DFT results

* As₂B₂GaN in P3m1, trigonal: N12 volume per atom 12.9 Å³/atom
* tetragonal perovskite O₃PbTi: DFT-PBEsol volume per atom 12.7 Å³/atom; vs observed: volume 12.63 Å³/atom (diffraction)
* BaCdSn in Cmcm, orthorhombic: HISS volume per atom 34.4 Å³/atom
* ZrO2 in Pca21: PET-OMAD-S (machine-learned potential) volume per atom 11.2 Å³/atom; vs observed: volume 11.28 Å³/atom (diffraction)
* HfS₂Se₄Zr₂ in P3m1, trigonal: r2SCAN+D3(BJ) volume per atom 24.5 Å³/atom
* HgPbS2 in P-4m2, at 1 GPa: PET-OMAD-S (machine-learned potential) volume per atom 29.1 Å³/atom
* CdMgSc₂ in Fm3̄m, cubic: MS-PBEl volume per atom 22.8 Å³/atom
* AlGe₃Ni₄ in Im3̄m, cubic: r2SCAN+rVV10 volume per atom 12.1 Å³/atom
* H₆IrLa in R3̄m, rhombohedral, +2.4% biaxial strain in the (11-20) plane: MACE-MPA-0 (machine-learned potential) volume per atom 9.9 Å³/atom
* rhombohedral KNbO₃, -1.5% uniaxial strain along [1-100]: DFT-r2SCAN volume per atom 13.0 Å³/atom; vs observed: unstrained KNbO3 (P4mm): volume 12.98 Å³/atom (diffraction)
* VW in P4/nmm, tetragonal: DFT (LDA) volume per atom 14.0 Å³/atom
* NbTi₂ in I4/mmm, tetragonal: DFT-PBEsol volume per atom 16.8 Å³/atom
* Li₂NbO₆Ta in Amm2, orthorhombic, -0.5% biaxial strain in the (001) plane: vdW-DF2 volume per atom 14.8 Å³/atom
* TaInSe2 in P-6m2: DFT-r2SCAN volume per atom 23.9 Å³/atom
* GaO₄Ta in Cmmm, orthorhombic, +3% uniaxial strain along [010]: SevenNet-l3i5 (machine-learned potential) volume per atom 11.5 Å³/atom
* CoNi₃ in R3̄m, rhombohedral, +1.6% biaxial strain in the (0001) plane: DFT-PBEsol volume per atom 10.6 Å³/atom